DFT results

Zr₂MoB₆ (P6/mmm, No. 191), zirconium-site hafnium, 1 of 12 replaced
functional: DFT (r2SCAN)
average DOS within approximately ±0.4 eV of the Fermi level: 0.356 states/eV per atom

InGa₅PAs₅ (Cm, No. 8)
functional: GFN1-xTB (tight binding)
B_0: 61 GPa

TaNbMo2 (Cmm2)
functional: DFT (PBEsol)
V/N: 16.4 A^3/atom

Ti₄Nb₂CN₅(100) surface (C2/m, No. 12), d_slab = 13.6 Å
functional: HSEsol
theoretical bandgap: 0.00 eV

Zn₂SiGeP₄ (I4̄, No. 82), neutral phosphorus on the zinc site (site 1 of 2), relative to the pure elements, supercell of 40 atoms
functional: DFT (r2SCAN)
E_form: 3.89 eV

Ti₄ZnN₂ (Cmcm, No. 63), neutral zinc on the titanium site (14-fold site), 42 atoms/cell
functional: hybrid DFT (HSE06)
average DOS within approximately ±0.4 eV of the Fermi level: 0.332 states/eV per atom

2H-BaNiO₃ (P6₃/mmc, No. 194), nickel-site iron, 1 of 6 replaced
functional: hybrid DFT (HSE06)
remark: doubtful
theoretical largest gap near E_F: 2.434 eV

VMo₂RuCN (Imm2, No. 44)
functional: DFT (PBEsol)
remark: doubtful: this method may have relaxed the cell to another structure than the given one
average DOS within approximately ±0.4 eV of the Fermi level: 0.714 states/eV per atom
enthalpy of mixing ΔH_mix from the Imm2 end members Mo₃RuCN and V₃RuCN: 8.352 meV/atom

MgY₄Ga₃ (P4/mmm, No. 123), magnesium-site silver, 1 of 4 replaced
functional: DFT (PBEsol)
average DOS within approximately ±0.4 eV of the Fermi level: 0.574 states/eV per atom

rutile SnO₂, oxygen-site arsenic, x_As = 3.12%
functional: DD-r2SCANH
theoretical largest gap near E_F: 2.194 eV
theoretical electronic gap between occupied and empty levels: 2.194 eV
total spin moment per cell: 1 Bohr magnetons
largest local magnetic moment (spin contribution): 0.496 Bohr magnetons
experiment: undoped SnO2 (P42/mnm): band gap 3.6 eV (300 K, optical)

SrAg₅Al₇ (Imm2, No. 44), silver-site palladium (12-fold site), x_Pd = 20%
functional: DFT (r2SCAN)
average DOS within approximately ±0.4 eV of the Fermi level: 0.278 states/eV per atom

BaSr₂O₃(100) surface (Immm, No. 71), d_slab = 9.2 Å
functional: DFT (PBEsol)
VBM depth below vacuum: 2.91 eV